First-principles data

t-HfO₂, at 2.5 GPa by PBEsol (remark: without LO-TO splitting) -> maximum zone-center phonon frequency (no LO-TO splitting) 680 1/cm; vs experimental value: HfO2 (P21/c) at ambient pressure: highest zone-centre phonon 773 cm⁻¹ (Raman scattering)
rhombohedral V₂S₃ [R3̄c] by r2SCAN (remark: without LO-TO splitting) -> maximum zone-center phonon frequency (no LO-TO splitting) 428 1/cm
rhombohedral VMo₂CrO₆ [R3], at 6 GPa by PBEsol (remark: without LO-TO splitting) -> maximum zone-center phonon frequency (no LO-TO splitting) 718 1/cm
monoclinic Ag₂HfCl₂Br₄ [C2/m] by SevenNet-l3i5 (machine-learned potential) (remark: without LO-TO splitting) -> maximum zone-center phonon frequency (no LO-TO splitting) 282 1/cm
tetragonal VWMo₂Si₈ [P4/mmm] by HISS (remark: without LO-TO splitting) -> maximum zone-center phonon frequency (no LO-TO splitting) 468 1/cm
tetragonal Al₂PAs [P4̄m2] by PBEsol (remark: without LO-TO splitting) -> maximum zone-center phonon frequency (no LO-TO splitting) 414 1/cm
Cd3Hg2S5 [R3m] by Stillinger-Weber (force field) (remark: without LO-TO splitting) -> maximum zone-center phonon frequency (no LO-TO splitting) 378 1/cm
CsCl-type TiRu, +6.75% shear strain between [001] and [110] by vdW-DF2 (remark: without LO-TO splitting) -> maximum zone-center phonon frequency (no LO-TO splitting) 220 1/cm
Ti3Ag [Pm-3n], -1% biaxial strain in the (001) plane by EAM (force field) (remark: without LO-TO splitting) -> maximum zone-center phonon frequency (no LO-TO splitting) 389 1/cm
orthorhombic Cd₂Be₃S₃Se₂ [Imm2] by r2SCAN (remark: without LO-TO splitting) -> maximum zone-center phonon frequency (no LO-TO splitting) 573 1/cm
trigonal Ba₂Al₂Se₅ [P3̄m1] by rVV10 (remark: without LO-TO splitting) -> maximum zone-center phonon frequency (no LO-TO splitting) 414 1/cm
rhombohedral AuGeAs [R3m] by PET-MAD-S 1.6+D3(BJ) (machine-learned potential) (remark: without LO-TO splitting) -> maximum zone-center phonon frequency (no LO-TO splitting) 316 1/cm
cubic IrRhCuGa [F4̄3m] by HSE06 (remark: without LO-TO splitting) -> maximum zone-center phonon frequency (no LO-TO splitting) 235 1/cm
orthorhombic CH₃Cl [Cmc2₁] by rVV10 (remark: without LO-TO splitting) -> maximum zone-center phonon frequency (no LO-TO splitting) 3095 1/cm
tetragonal Zn₂SiO₄ [I4̄2m], at 6 GPa by PBEsol (remark: without LO-TO splitting) -> maximum zone-center phonon frequency (no LO-TO splitting) 926 1/cm
rhombohedral GaAlSb₂ [R3m] by r2SCAN (remark: without LO-TO splitting) -> maximum zone-center phonon frequency (no LO-TO splitting) 328 1/cm
tetragonal TiTaMg₂ [P4/mmm] by MACE-MPA-0 (machine-learned potential) (remark: without LO-TO splitting) -> maximum zone-center phonon frequency (no LO-TO splitting) 209 1/cm
rhombohedral YAgOSe [R3̄m] by MACE-MPA-0 (machine-learned potential) (remark: without LO-TO splitting) -> maximum zone-center phonon frequency (no LO-TO splitting) 446 1/cm
monoclinic ZrMo₂S₈ [C2/m] by r2SCAN+D3(BJ) (remark: without LO-TO splitting) -> maximum zone-center phonon frequency (no LO-TO splitting) 491 1/cm
monoclinic Hf₂W [C2/m] by r2SCAN (remark: without LO-TO splitting) -> maximum zone-center phonon frequency (no LO-TO splitting) 177 1/cm
W2IrCuAl2 [F222] by HSE06 (remark: without LO-TO splitting) -> maximum zone-center phonon frequency (no LO-TO splitting) 377 1/cm
tetragonal MgLa₂SiO₆ [I4/m], -1.2% biaxial strain in the (001) plane by r2SCAN (remark: without LO-TO splitting) -> maximum zone-center phonon frequency (no LO-TO splitting) 790 1/cm
CrSi2-type TaGe₂, +2.25% shear strain between [0001] and [1-100] by MACE-MPA-0 (machine-learned potential) (remark: without LO-TO splitting) -> maximum zone-center phonon frequency (no LO-TO splitting) 239 1/cm
rhombohedral B₂PSb [R3m], +0.5% uniaxial strain along [0001] by PBEsol (remark: without LO-TO splitting) -> maximum zone-center phonon frequency (no LO-TO splitting) 772 1/cm